When Na4CuMo3O12 (P-1) is measured, the volume is 14.29 Å³/atom (diffraction). According to r²SCAN+U, Na4CuMo3O12 [P-1] has a volume of 14.2 Å³ per atom.
According to r²SCAN, orthorhombic MgPbF4 [Cmc21] has a volume of 13.5 Å³ per atom.